Relaxed structures from a DFT study of Na on Si's site in ZrSiO4 (I41/amd)

They can include metastable forms and reference structures, such as a clean host or a free molecule. Learned potentials proposed many of the starting structures, and made any amorphous part.

A periodic cell (NaO168Si41Zr42, charge +2, atomic moments summing to 0.9 μB), relaxed in r2SCAN with forces of up to 0.16 eV/Å left:
252
Lattice="-13.2452 0 5.988 -6.6226 -13.2452 0 3.3113 3.3113 14.9701" pbc="T T T"
O -4.541 -8.326 0.34
Si -3.318 -4.945 0.741
O -6.921 -10.244 0.891
O -6.404 -12.764 1.379
O -3.321 -6.168 1.815
O -3.317 -3.736 1.826
O -9.878 -12.773 1.871
Na -5.358 -10.385 2.142
Si -6.634 -4.956 2.237
Zr -3.328 -1.661 2.256
O -6.819 -12.412 2.584
O -5.418 -8.297 2.662
O -7.878 -8.247 2.654
O -1.219 -1.656 2.68
O -5.409 -1.624 2.681
O -12.096 -11.582 3.312
O -7.849 -4.967 3.32
O -5.414 -4.973 3.314
O -5.765 -11.978 3.401
Zr -10.128 -11.572 3.71
Si -6.661 -8.301 3.72
Zr -9.945 -4.955 3.743
Zr -3.325 -4.958 3.747
Si -6.634 -1.644 3.748
O -9.943 -9.51 4.154
O -9.95 -7.059 4.157
O -3.318 -7.077 4.151
O -9.948 -2.861 4.181
O -3.319 -2.858 4.163
O -3.307 -0.411 4.169
O -6.652 -9.627 4.693
O -13.258 -9.503 4.81
O -13.247 -7.063 4.813
O -6.633 -7.111 4.822
O -6.629 -2.87 4.811
O -6.633 -0.423 4.82
O -0.093 -0.46 4.894
Si -9.935 -8.282 5.224
Zr -13.253 -4.976 5.222
Zr -6.639 -4.968 5.22
Si -3.316 -1.642 5.241
Zr -13.291 -11.589 5.253
Si -9.949 -1.645 5.256
O -8.707 -11.589 5.52
Zr -6.596 -11.628 5.452
O -11.163 -11.58 5.649
O -4.546 -4.965 5.647
O -2.107 -4.964 5.649
O -15.347 -11.608 5.663
O -17.813 -11.539 5.747
O -11.167 -4.967 5.665
O -8.726 -4.971 5.658
O -15.347 -8.274 6.311
O -11.15 -8.288 6.301
O -8.703 -8.294 6.284
O -4.56 -8.305 6.287
O -11.159 -1.656 6.35
O -2.101 -1.67 6.319
O -8.725 -1.645 6.324
O -4.541 -1.638 6.303
Si -16.535 -11.617 6.742
Si -9.897 -11.585 6.679
Zr -13.239 -8.278 6.723
Zr -6.63 -8.246 6.743
Si -9.944 -4.976 6.732
Si -3.326 -4.962 6.721
Zr -6.628 -1.66 6.733
Zr -13.25 -1.753 6.759
O -6.642 -6.182 7.145
O -6.645 -3.744 7.141
O -13.243 -10.371 7.159
O -6.595 -10.374 7.197
O -13.254 -6.204 7.155
O -13.25 -3.774 7.164
O -6.613 0.441 7.158
O 0.027 0.447 7.233
O -16.491 -10.406 7.849
O -9.866 -10.369 7.754
O -9.938 -6.199 7.799
O -3.329 -6.187 7.782
O -9.948 -3.758 7.809
O -3.326 -3.738 7.789
O -3.244 0.446 7.753
O -9.926 0.437 7.851
Si -13.171 -11.589 8.223
Zr -9.933 -8.281 8.22
Zr -3.318 -8.267 8.226
Zr -16.522 -8.21 8.221
Si -13.256 -5 8.238
Si -6.644 -4.958 8.218
Zr -9.933 -1.689 8.246
Zr -3.319 -1.643 8.225
Si 0.034 1.673 8.308
O -12.024 -8.294 8.646
O -7.841 -8.274 8.644
O -5.413 -8.261 8.649
O -5.411 -1.635 8.645
O -14.463 -8.291 8.656
O -1.219 -1.651 8.663
O -12.04 -1.646 8.701
O -7.85 -1.637 8.658
O -14.379 -11.6 9.324
O -11.962 -11.58 9.288
O -14.48 -4.983 9.299
O -12.036 -4.983 9.303
O -7.862 -4.96 9.292
O -5.422 -4.959 9.277
O -1.197 1.677 9.338
O 1.25 1.679 9.36
Zr -9.891 -11.578 9.719
Si -13.237 -8.293 9.726
Si -6.628 -8.266 9.73
Zr -9.945 -4.98 9.733
Zr -3.328 -4.937 9.691
Si -6.624 -1.638 9.726
Si -0.001 -1.642 9.743
Zr -16.34 -11.639 9.753
Si -13.267 -1.669 9.773
O -16.599 -9.536 10.134
O -9.928 -9.496 10.14
O -9.942 -7.063 10.147
O -3.319 -7.024 10.143
O -3.326 -2.835 10.128
O -3.311 -0.405 10.134
O -9.944 -2.877 10.155
O -9.925 -0.438 10.168
O -13.241 -9.515 10.795
O -6.628 -9.483 10.807
O -13.25 -7.073 10.793
O -6.642 -7.042 10.793
O -13.258 -2.899 10.818
O -6.636 -2.857 10.791
O -6.62 -0.415 10.798
O 0.009 -0.418 10.812
Si -16.579 -8.305 11.21
Si -9.942 -8.28 11.222
Si -3.325 -8.239 11.22
Zr -13.254 -4.989 11.224
Zr -6.642 -4.951 11.203
Si -9.944 -1.667 11.239
Si -3.318 -1.623 11.214
Zr -6.545 1.657 11.262
Zr 0.021 1.671 11.275
O -17.738 -11.599 11.588
O -11.168 -4.966 11.646
O -8.734 -4.963 11.643
O -4.554 -4.873 11.588
O -2.098 -4.86 11.582
O -15.3 -11.593 11.661
O -4.5 1.672 11.657
O -2.072 1.67 11.66
O 2.104 1.732 11.716
O -15.355 -8.3 12.277
O -11.165 -8.285 12.291
O -8.728 -8.271 12.303
O -4.552 -8.233 12.284
O -11.175 -1.648 12.294
O -8.725 -1.647 12.305
O -4.54 -1.614 12.286
O -2.098 -1.619 12.287
Si -3.322 -4.85 12.631
Si -16.541 -11.586 12.723
Zr -13.256 -8.282 12.719
Zr -6.642 -8.27 12.717
Si -9.95 -4.957 12.721
Zr -0.013 -1.651 12.728
Zr -6.628 -1.647 12.721
Si -3.284 1.68 12.734
Zr -13.26 -1.704 12.758
O -13.254 -6.197 13.136
O -6.631 -6.175 13.142
O -13.251 -3.764 13.145
O -6.679 -3.73 13.121
O -13.237 -10.369 13.155
O -6.645 -10.361 13.16
O -6.611 0.448 13.157
O 0.009 0.446 13.175
O -3.301 -6.099 13.633
O -3.331 -3.676 13.748
O -16.571 -10.363 13.784
O -9.925 -10.349 13.806
O -9.952 -6.176 13.794
O -9.952 -3.734 13.791
O -9.951 0.445 13.79
O -3.301 0.465 13.809
Zr -9.948 -8.26 14.218
Zr -3.374 -8.091 14.216
Si -13.255 -4.984 14.215
Si -6.681 -4.943 14.196
Zr -9.937 -1.643 14.227
Zr -3.322 -1.613 14.223
Si -6.623 1.663 14.237
Si 0.001 1.672 14.24
O -5.436 -8.357 14.614
O -14.478 -8.278 14.633
O -12.041 -8.273 14.643
O -7.853 -1.63 14.647
O -5.416 -1.636 14.643
O -1.226 -1.632 14.645
O -7.861 -8.259 14.683
O -12.03 -1.655 14.653
O -14.479 -4.969 15.27
O -12.041 -4.966 15.291
O -7.881 -4.971 15.287
O -5.467 -4.879 15.262
O -7.848 1.666 15.304
O -5.407 1.669 15.309
O -1.214 1.686 15.319
O 1.22 1.677 15.32
Zr -3.4 -4.944 15.601
Si -13.263 -8.27 15.713
Si -6.612 -8.271 15.717
Zr -9.958 -4.947 15.717
Si -6.633 -1.629 15.718
Zr -3.323 1.674 15.726
Zr -9.918 1.684 15.759
O -16.563 -9.464 16.138
O -9.968 -9.485 16.148
O -9.976 -7.04 16.146
O -9.94 -2.854 16.144
O -3.325 -2.843 16.122
O -9.941 -0.405 16.159
O -3.318 -0.404 16.158
O -13.264 -9.484 16.796
O -6.587 -7.065 16.816
O -13.268 -7.048 16.783
O -13.244 -2.862 16.799
O -6.648 -2.848 16.794
O -6.631 -0.414 16.799
Si -10.017 -8.262 17.199
Zr -13.258 -4.954 17.203
Zr -6.637 -4.929 17.197
Si -9.943 -1.635 17.218
Zr -6.63 1.672 17.235
O -11.168 -4.951 17.641
O -8.724 -4.975 17.638
O -8.717 1.725 17.688
O -4.544 1.676 17.652
O -11.201 -8.266 18.297
O -15.353 -8.245 18.285
O -11.159 -1.645 18.297
O -8.726 -1.642 18.295
Zr -13.294 -8.266 18.704
Si -9.946 -4.968 18.706
Si -9.925 1.742 18.785
O -13.263 -6.183 19.129
O -13.273 -3.741 19.15
O -6.647 2.898 19.168
O -9.928 0.467 19.81
O -9.924 2.922 19.925
Si -13.266 -4.971 20.21
O -12.025 -1.646 20.64

A periodic cell (NaO168Si41Zr42, charge -2, atomic moments summing to 0.9 μB), relaxed in r2SCAN:
252
Lattice="-13.2452 0 5.988 -6.6226 -13.2452 0 3.3113 3.3113 14.9701" pbc="T T T"
O -4.517 -8.264 0.31
O -6.624 -13.093 0.556
Si -3.305 -4.972 0.752
O -6.623 -10.322 0.915
O -9.872 -12.827 1.8
O -3.307 -6.192 1.821
O -3.303 -3.752 1.826
Na -6.627 -11.978 2.175
Si -6.622 -4.976 2.239
Zr -3.312 -1.64 2.245
O -7.849 -8.294 2.675
O -5.396 -8.294 2.674
O -5.399 -1.66 2.67
O -1.205 -1.65 2.653
O -12.044 -11.608 3.332
O -7.842 -4.963 3.317
O -5.404 -4.961 3.316
O -7.959 -11.519 3.588
Si -6.622 -8.284 3.734
Zr -9.926 -4.978 3.738
Zr -3.32 -4.973 3.737
Si -6.618 -1.664 3.743
Zr -9.85 -11.581 3.826
O -9.972 -9.473 4.187
O -9.936 -7.044 4.185
O -3.319 -7.042 4.182
O -9.914 -2.888 4.157
O -3.298 -2.888 4.171
O -3.324 -0.461 4.171
O -13.248 -9.515 4.816
O -13.238 -7.08 4.805
O -6.624 -7.038 4.791
O -6.62 -2.884 4.811
O -6.626 -0.452 4.82
O -0.001 -0.469 4.829
O -6.624 -9.439 4.869
Zr -13.242 -11.609 5.234
Zr -6.628 -11.557 5.18
Zr -13.245 -5.027 5.235
Zr -6.626 -4.978 5.232
Si -9.936 -1.675 5.236
Si -3.313 -1.668 5.245
Si -9.945 -8.265 5.255
O -17.747 -11.56 5.619
O -15.329 -11.604 5.679
O -11.192 -11.594 5.719
O -11.161 -4.971 5.67
O -8.721 -4.96 5.669
O -4.536 -4.957 5.662
O -2.09 -4.96 5.665
O -8.736 -11.593 5.822
O -15.326 -8.284 6.302
O -11.164 -8.271 6.331
O -8.731 -8.267 6.334
O -4.52 -8.268 6.333
O -11.156 -1.74 6.298
O -8.716 -1.655 6.31
O -4.534 -1.669 6.317
O -2.098 -1.661 6.324
Si -16.57 -11.584 6.742
Zr -13.252 -8.334 6.745
Zr -6.627 -8.29 6.733
Si -9.94 -4.964 6.742
Si -3.314 -4.959 6.728
Zr -13.245 -1.834 6.745
Zr -6.624 -1.66 6.736
Si -9.986 -11.588 6.801
O -13.252 -10.394 7.177
O -6.63 -10.346 7.193
O -13.244 -6.265 7.164
O -6.635 -6.188 7.152
O -13.245 -3.866 7.176
O -6.635 -3.75 7.158
O -6.627 0.413 7.176
O -0.006 0.413 7.19
O -16.549 -10.362 7.804
O -9.94 -6.184 7.814
O -3.31 -6.178 7.796
O -9.942 -3.748 7.819
O -3.317 -3.742 7.803
O -9.996 0.419 7.787
O -9.997 -10.363 7.869
O -3.375 0.432 7.867
Si -6.628 -11.59 8.224
Zr -16.574 -8.303 8.238
Zr -3.312 -8.274 8.241
Si -6.633 -4.972 8.224
Zr -9.932 -1.637 8.233
Zr -3.314 -1.644 8.244
Si -13.259 -11.614 8.252
Zr -9.938 -8.279 8.251
Si -13.246 -5.071 8.254
O -12.04 -1.649 8.641
O -14.469 -8.293 8.665
O -12.028 -8.297 8.68
O -7.85 -8.277 8.669
O -5.401 -8.271 8.669
O -7.848 -1.666 8.658
O -5.409 -1.667 8.662
O -1.222 -1.663 8.664
O -14.461 -11.612 9.326
O -12.03 -11.599 9.322
O -14.466 -5.023 9.314
O -12.026 -5.025 9.316
O -7.849 -4.969 9.301
O -5.41 -4.972 9.286
O -1.224 1.654 9.311
O 1.22 1.657 9.301
O -18.541 -11.517 9.576
Si -13.255 -8.294 9.742
Si -6.626 -8.279 9.734
Zr -9.934 -4.968 9.734
Zr -3.311 -4.949 9.698
Si -13.245 -1.666 9.737
Si -6.629 -1.662 9.731
Si 0.002 -1.658 9.727
Zr -16.651 -11.578 9.813
Zr -9.945 -11.583 9.756
O -3.308 -7.037 10.122
O -3.314 -2.854 10.142
O -16.523 -9.473 10.177
O -9.926 -9.493 10.184
O -9.932 -7.055 10.167
O -9.949 -2.888 10.163
O -9.924 -0.46 10.159
O -3.307 -0.426 10.173
O -13.247 -9.504 10.822
O -6.621 -9.498 10.807
O -13.252 -7.072 10.813
O -6.642 -7.052 10.796
O -13.244 -2.905 10.781
O -6.637 -2.883 10.798
O -6.622 -0.45 10.81
O 0 -0.439 10.799
Si -16.551 -8.261 11.241
Si -9.929 -8.27 11.244
Si -3.311 -8.244 11.212
Zr -13.247 -4.98 11.237
Zr -6.625 -4.97 11.219
Si -9.934 -1.666 11.234
Si -3.312 -1.648 11.234
Zr -6.64 1.647 11.221
Zr -0.006 1.655 11.214
O -4.535 -4.887 11.592
O -2.084 -4.885 11.592
O -15.305 -11.593 11.707
O -11.155 -4.973 11.658
O -8.718 -4.965 11.651
O -4.534 1.655 11.664
O -2.091 1.659 11.665
O -17.763 -11.597 11.811
O -4.552 -8.194 12.248
O -15.332 -8.261 12.317
O -11.151 -8.271 12.311
O -8.711 -8.271 12.316
O -11.148 -1.662 12.313
O -8.713 -1.667 12.307
O -2.086 -1.651 12.296
O -4.536 -1.648 12.297
Zr -13.243 -8.288 12.736
Zr -6.614 -8.277 12.735
Si -9.933 -4.971 12.727
Si -3.309 -4.862 12.653
Zr -6.619 -1.658 12.727
Zr -0.007 -1.658 12.721
Zr -13.246 -1.633 12.723
Si -3.313 1.655 12.733
Si -9.889 1.654 12.787
O -6.603 -10.382 13.147
O -13.233 -6.187 13.149
O -6.632 -6.174 13.132
O -13.237 -3.744 13.141
O -6.627 -3.744 13.141
O -0.014 0.427 13.136
O -13.231 -10.37 13.164
O -6.614 0.427 13.161
O -3.31 -6.105 13.649
O -9.933 -10.368 13.801
O -9.932 -6.191 13.798
O -9.932 -3.754 13.799
O -3.309 -3.684 13.753
O -3.307 0.438 13.805
O -16.494 -10.366 13.854
O -9.869 0.428 13.854
Zr -9.924 -8.282 14.236
Zr -3.31 -8.134 14.17
Si -13.234 -4.961 14.213
Si -6.628 -4.963 14.215
Zr -9.931 -1.664 14.23
Zr -3.31 -1.66 14.246
Si 0.005 1.64 14.216
Si -6.611 1.65 14.226
O -5.432 -8.249 14.6
O -5.406 -1.655 14.647
O -1.207 -1.644 14.645
O -14.461 -8.273 14.653
O -12.023 -8.286 14.651
O -7.849 -8.29 14.667
O -12.021 -1.663 14.65
O -7.842 -1.675 14.652
O -14.458 -4.963 15.274
O -12.018 -4.963 15.289
O -7.851 -4.968 15.283
O -5.414 -4.953 15.28
O -5.391 1.649 15.299
O 1.223 1.572 15.28
O -7.822 1.652 15.307
O -1.216 1.664 15.29
Si -13.242 -8.281 15.724
Si -6.605 -8.274 15.726
Zr -3.31 -5.081 15.676
Zr -9.923 -4.981 15.721
Si -6.621 -1.67 15.722
Zr -9.928 1.648 15.724
Zr -3.304 1.656 15.721
O -9.942 -9.503 16.148
O -9.942 -7.068 16.148
O -9.934 -2.891 16.149
O -3.309 -2.865 16.133
O -9.935 -0.459 16.148
O -16.558 -9.495 16.168
O -3.31 -0.423 16.157
O -13.249 -9.503 16.793
O -13.229 -7.051 16.78
O -6.63 -7.051 16.786
O -13.234 -2.876 16.788
O -6.624 -2.884 16.798
O -6.619 -0.446 16.789
Si -9.934 -8.287 17.23
Zr -13.239 -4.969 17.205
Zr -6.602 -4.995 17.219
Si -9.934 -1.672 17.219
Zr -6.613 1.649 17.213
O -11.147 -4.978 17.638
O -8.711 -4.977 17.635
O -11.159 1.581 17.614
O -8.709 1.578 17.616
O -4.526 1.656 17.642
O -15.315 -8.197 18.236
O -11.172 -8.288 18.285
O -11.151 -1.67 18.295
O -8.717 -1.669 18.295
Zr -13.251 -8.278 18.724
Si -9.926 -4.992 18.707
Si -9.935 1.613 18.674
O -13.237 -6.173 19.118
O -13.233 -3.742 19.131
O -6.642 2.858 19.135
O -9.933 2.981 19.528
O -9.935 0.433 19.789
Si -13.236 -4.964 20.203
O -12.016 -1.668 20.637

A periodic cell (NaO64Si15Zr16, charge -1), relaxed in r2SCAN with forces of up to 0.11 eV/Å left:
96
Lattice="6.6226 -6.6226 5.988 6.6226 6.6226 5.988 -6.6226 -6.6226 5.988" pbc="T T T"
O -1.239 -1.644 2.662
O 1.231 -1.575 2.707
Zr 3.639 1.641 3.583
Si -0.025 -1.628 3.731
O 3.423 -0.434 4.11
O 3.301 -2.869 4.159
O 1.728 1.526 4.475
O -0.019 -2.877 4.78
O -0.069 -0.448 4.853
Zr -0.001 -4.972 5.197
Si 3.319 -1.632 5.205
O -4.515 -4.958 5.607
O 4.48 -4.992 5.631
O 4.461 1.627 5.589
O -2.074 -4.971 5.673
O 2.08 -4.974 5.675
O 2.077 -1.601 6.248
O 4.505 -1.628 6.297
Si -3.327 -4.973 6.677
Si 3.319 -4.969 6.742
Zr 6.603 -1.757 6.663
Zr -0.007 -1.658 6.709
Si 3.348 1.675 6.742
Zr 6.61 5.083 6.676
O 6.657 -6.26 6.983
O 6.576 -3.659 6.957
O 0.065 -6.186 7.113
O 0.068 -3.75 7.113
O 6.596 0.434 7.156
O 6.588 2.876 7.157
O -3.377 -6.165 7.791
O 3.344 -6.191 7.798
O -3.384 -3.784 7.796
O 3.339 -3.734 7.783
O 3.276 0.434 7.754
O 3.33 2.884 7.792
Zr -3.329 -8.306 8.217
Zr 3.323 -8.25 8.214
Si 0.186 -4.968 8.171
Zr 3.317 -1.674 8.206
Si 6.586 1.654 8.217
Na 7.282 -4.89 8.46
O -1.231 -8.189 8.597
O 1.222 -8.237 8.604
O -1.238 -1.736 8.608
O 1.217 -1.696 8.603
O 7.841 -1.76 8.674
O 5.373 -1.654 8.659
O -1.049 -4.968 9.235
O 1.343 -4.968 9.27
O 5.362 1.643 9.291
O 7.803 1.654 9.309
O 5.42 -4.967 9.545
Si -0.008 -8.232 9.67
Zr 3.454 -4.967 9.742
Si -0.008 -1.701 9.676
Si 6.598 -1.691 9.714
Zr 3.265 1.657 9.709
Zr 9.911 1.642 9.771
O 3.303 -9.501 10.135
O 3.311 -2.873 10.148
O 9.993 -2.924 10.123
O 9.909 -0.479 10.139
O 3.287 -0.43 10.131
O 3.309 -7.061 10.156
O -0.028 -9.48 10.667
O -0.003 -7.019 10.748
O -0.008 -2.919 10.747
O -0.02 -0.458 10.683
O 6.596 -2.885 10.822
O 6.617 -0.449 10.769
Si 3.302 -8.286 11.212
Zr 0.051 -4.966 11.25
Si 3.3 -1.65 11.206
Si 9.932 -1.702 11.202
Zr -0.042 -11.59 11.347
Zr 6.348 -4.967 11.331
O 2.027 -4.963 11.676
O 4.396 -4.986 11.793
O 8.533 -4.647 11.855
O 2.094 -8.275 12.288
O 4.511 -8.306 12.296
O 2.099 -1.676 12.291
O 8.707 -1.691 12.264
O 11.134 -1.683 12.279
O 4.518 -1.632 12.28
Zr 6.62 -1.658 12.697
Si 3.162 -4.975 12.804
O 6.551 -6.194 13.196
O 6.47 -3.721 13.222
O 3.196 -6.204 13.842
O 3.213 -3.75 13.845
Zr 3.284 -8.27 14.208
Si 6.56 -4.964 14.271
O 5.33 -4.996 15.309
O 7.838 -4.952 15.254

A periodic cell (NaO64Si15Zr16, charge +3), relaxed in HSE06 with forces of up to 0.19 eV/Å left:
96
Lattice="6.6226 -6.6226 5.988 6.6226 6.6226 5.988 -6.6226 -6.6226 5.988" pbc="T T T"
O -1.213 -1.63 2.588
O 1.181 -1.55 2.618
Zr 3.676 1.548 3.584
Si -0.032 -1.609 3.715
O 3.27 -2.917 4.135
O 3.433 -0.498 4.098
O 1.782 1.442 4.555
O -0.01 -2.855 4.76
O -0.125 -0.417 4.811
Zr -0.009 -4.952 5.203
Si 3.309 -1.69 5.2
O 4.514 -5.068 5.594
O -2.136 -4.96 5.634
O 2.089 -5.003 5.627
O 4.496 1.592 5.59
O -4.618 -5.05 5.664
O 4.511 -1.702 6.295
O 2.073 -1.615 6.26
Si -3.365 -5.011 6.678
Si 3.322 -5.002 6.69
Zr -0.014 -1.662 6.706
Zr 6.566 -1.619 6.726
Zr 6.604 4.783 6.731
Si 3.391 1.654 6.755
O 0.043 -6.184 7.11
O 6.411 -4.077 7.126
O 0.065 -3.739 7.106
O 6.594 0.407 7.126
O 6.604 2.802 7.13
O -3.309 -6.211 7.785
O 3.348 -6.201 7.79
O -3.413 -3.826 7.81
O 3.309 -3.775 7.756
O 3.296 0.42 7.771
O 3.371 2.857 7.811
O 6.134 -5.217 8.004
Si 0.159 -4.963 8.146
Zr -3.306 -8.349 8.208
Zr 3.29 -8.287 8.211
Zr 3.272 -1.684 8.205
Si 6.595 1.597 8.231
O -1.215 -8.288 8.625
O 1.207 -8.303 8.639
O 7.781 -1.705 8.623
O 5.374 -1.649 8.618
O -1.22 -1.648 8.668
O 1.194 -1.615 8.658
Na 7.763 -3.893 8.8
O 5.531 -4.836 9.2
O 1.313 -4.991 9.267
O -1.027 -4.949 9.257
O 5.381 1.622 9.29
O 7.813 1.611 9.285
Zr 3.318 -4.987 9.645
Si -0.01 -8.29 9.711
Si 6.56 -1.635 9.723
Zr 3.296 1.632 9.72
Zr 9.891 1.606 9.723
Si -0.006 -1.636 9.755
O 3.284 -9.52 10.136
O 3.319 -7.081 10.137
O 9.929 -2.952 10.092
O 3.299 -2.898 10.111
O 3.29 -0.458 10.131
O 9.897 -0.508 10.108
O -0.023 -9.491 10.828
O -0.015 -7.066 10.783
O 0.007 -2.904 10.788
O 6.62 -2.901 10.753
O 6.58 -0.439 10.797
O -0.016 -0.456 10.92
Zr -0.06 -11.561 11.093
Si 3.283 -8.304 11.215
Zr 0.069 -5.003 11.196
Si 3.29 -1.685 11.199
Si 9.921 -1.733 11.188
Zr 6.452 -4.975 11.356
O 2.057 -4.998 11.631
O 4.447 -4.973 11.574
O 8.581 -4.644 11.854
O 2.059 -8.316 12.297
O 4.497 -8.324 12.312
O 2.073 -1.696 12.289
O 4.509 -1.687 12.279
O 8.712 -1.7 12.28
O 11.149 -1.72 12.26
Si 3.261 -4.991 12.703
Zr 6.615 -1.647 12.708
O 6.576 -6.175 13.138
O 6.478 -3.744 13.151
O 3.299 -6.208 13.767
O 3.278 -3.788 13.777
Zr 3.335 -8.264 14.199
Si 6.581 -4.959 14.21
O 5.374 -4.993 15.282
O 7.811 -4.94 15.257

A periodic cell (NaO64Si15Zr16, charge +2, net moment 1 μB), relaxed in HSE06 with forces of up to 0.37 eV/Å left:
96
Lattice="6.6226 -6.6226 5.988 6.6226 6.6226 5.988 -6.6226 -6.6226 5.988" pbc="T T T"
O -1.229 -1.652 2.673
O 1.183 -1.66 2.711
Si -0.039 -1.676 3.79
Zr 3.497 1.601 3.768
O 3.288 -2.879 4.16
O 3.249 -0.442 4.161
O -0.033 -2.901 4.844
O -0.1 -0.467 4.904
Zr 0.005 -4.978 5.227
Si 3.237 -1.663 5.237
O 4.497 -5.054 5.639
O 2.106 1.64 5.597
O -2.087 -4.993 5.652
O 2.085 -4.971 5.702
O -4.547 -4.922 5.75
O 4.534 1.644 5.678
O 2.032 -1.679 6.325
O 4.448 -1.592 6.298
Zr 6.52 -1.659 6.629
Si -3.27 -4.993 6.741
Si 3.328 -4.976 6.749
Si 3.293 1.651 6.736
Zr -0.033 -1.675 6.79
Zr 6.598 4.871 6.762
O 6.333 -3.625 6.881
O -0.013 -6.164 7.143
O 6.621 0.451 7.147
O -0.026 -3.736 7.181
O 6.623 2.856 7.181
O 6.824 -6.153 7.397
O 3.258 0.448 7.816
O 3.283 2.871 7.798
O -3.305 -6.182 7.85
O 3.376 -6.164 7.869
O -3.238 -3.79 7.86
O 3.347 -3.773 7.85
Na 7.902 -3.762 8.123
Zr -3.336 -8.304 8.226
Zr 3.292 -8.295 8.231
Si -0.005 -4.96 8.214
Zr 3.285 -1.639 8.242
Si 6.618 1.625 8.253
O -1.241 -8.188 8.597
O 1.206 -8.166 8.594
O 6.404 -5.8 8.561
O 7.814 -1.681 8.652
O -1.224 -1.609 8.716
O 1.192 -1.621 8.705
O 5.354 -1.632 8.655
O -1.179 -4.972 9.337
O 1.192 -4.96 9.312
O 5.398 1.637 9.314
O 7.839 1.631 9.32
O 7.38 -5.346 9.353
Si -0.015 -8.173 9.651
Zr 3.141 -4.965 9.713
Si 6.576 -1.687 9.712
Zr 9.927 1.645 9.746
Zr 3.3 1.653 9.746
Si -0.007 -1.588 9.807
O 3.302 -9.488 10.142
O 9.893 -2.914 10.146
O 9.909 -0.464 10.135
O 3.292 -7.05 10.173
O 3.275 -2.886 10.154
O 3.266 -0.438 10.167
O -0.003 -9.417 10.651
O 6.585 -2.996 10.704
O -0.027 -6.997 10.766
O -0.013 -2.863 10.835
O 6.608 -0.495 10.816
O -0.007 -0.412 10.945
Si 3.286 -8.286 11.239
Si 3.28 -1.664 11.23
Si 9.91 -1.683 11.217
Zr -0.05 -11.406 11.258
Zr 0.009 -4.959 11.284
O 4.529 -4.966 11.53
Zr 6.635 -5.002 11.454
O 2.093 -4.956 11.649
O 2.074 -8.321 12.318
O 4.501 -8.291 12.333
O 2.077 -1.668 12.335
O 4.512 -1.674 12.281
O 8.694 -1.671 12.287
O 11.126 -1.672 12.306
Si 3.344 -4.957 12.687
Zr 6.6 -1.623 12.698
O 6.62 -6.154 13.228
O 6.632 -3.737 13.188
O 3.358 -6.169 13.766
O 3.351 -3.755 13.771
Zr 3.336 -8.215 14.223
Si 6.627 -4.929 14.305
O 5.388 -4.924 15.328
O 7.847 -4.925 15.348

A periodic cell (NaO64Si15Zr16, charge +1), relaxed in HSE06 with forces of up to 0.34 eV/Å left:
96
Lattice="6.6226 -6.6226 5.988 6.6226 6.6226 5.988 -6.6226 -6.6226 5.988" pbc="T T T"
O 1.199 -1.678 2.726
O -1.233 -1.648 2.675
Si -0.038 -1.648 3.783
Zr 3.397 1.58 3.767
O 3.297 -2.897 4.168
O 3.281 -0.466 4.159
O -0.034 -2.889 4.836
O -0.126 -0.479 4.926
Zr 0.002 -4.968 5.227
Si 3.242 -1.677 5.238
O 4.482 -5.07 5.636
O -2.09 -4.985 5.659
O 2.075 -4.968 5.699
O -4.539 -4.903 5.734
O 2.116 1.646 5.652
O 4.526 1.639 5.674
O 2.033 -1.682 6.321
O 4.443 -1.584 6.307
Zr 6.524 -1.647 6.62
Si -3.28 -4.993 6.744
Si 3.317 -4.977 6.746
Zr -0.041 -1.668 6.785
Si 3.315 1.653 6.758
Zr 6.614 4.952 6.784
O 6.277 -3.586 6.868
O -0.027 -6.167 7.144
O 6.614 0.47 7.146
O -0.044 -3.737 7.18
O 6.616 2.882 7.181
O 6.847 -6.159 7.337
O -3.292 -6.199 7.83
O 3.336 -3.771 7.844
O 3.278 0.448 7.834
O 3.31 2.876 7.814
O 3.349 -6.161 7.869
O -3.292 -3.792 7.861
Na 7.806 -3.842 8.118
Zr -3.333 -8.309 8.225
Zr 3.3 -8.289 8.23
Si -0.043 -4.963 8.22
Zr 3.285 -1.638 8.245
Si 6.617 1.653 8.247
O -1.236 -8.207 8.596
O 1.212 -8.164 8.592
O 6.494 -5.764 8.603
O 7.806 -1.71 8.642
O -1.232 -1.607 8.714
O 1.19 -1.621 8.7
O 5.346 -1.615 8.663
O -1.228 -4.969 9.329
O 1.168 -4.95 9.31
O 5.403 1.645 9.32
O 7.843 1.641 9.313
O 7.635 -5.382 9.46
Si -0.01 -8.18 9.652
Zr 3.131 -4.967 9.711
Si 6.574 -1.684 9.711
Zr 9.936 1.636 9.732
Si -0.011 -1.588 9.802
Zr 3.293 1.659 9.755
O 3.301 -9.483 10.142
O 3.276 -2.886 10.148
O 9.896 -0.469 10.129
O 3.289 -7.048 10.174
O 9.897 -2.915 10.152
O 3.261 -0.437 10.175
O 0.017 -9.422 10.649
O 6.572 -2.977 10.716
O -0.031 -6.993 10.76
O -0.016 -2.852 10.832
O 6.622 -0.486 10.81
O -0.001 -0.404 10.929
Si 3.281 -8.284 11.239
Si 3.283 -1.668 11.229
Si 9.915 -1.683 11.219
Zr -0.052 -11.43 11.307
Zr -0.013 -4.933 11.28
Zr 6.671 -5.021 11.389
O 4.534 -4.97 11.515
O 2.093 -4.955 11.644
O 2.067 -8.311 12.313
O 4.489 -8.307 12.338
O 2.088 -1.684 12.336
O 4.518 -1.676 12.275
O 8.698 -1.675 12.287
O 11.128 -1.651 12.307
Si 3.355 -4.965 12.675
Zr 6.603 -1.638 12.696
O 6.624 -6.157 13.214
O 6.639 -3.739 13.175
O 3.355 -6.179 13.756
O 3.364 -3.764 13.764
Zr 3.318 -8.239 14.223
Si 6.631 -4.931 14.292
O 5.394 -4.935 15.326
O 7.853 -4.933 15.337
